Ca4GaNbO8 (P21/c): calculated and measured properties

Volume. Calculations give 13.37 Å³/atom with r2SCAN. Measurements give 13.39 Å³/atom (298 K, diffraction).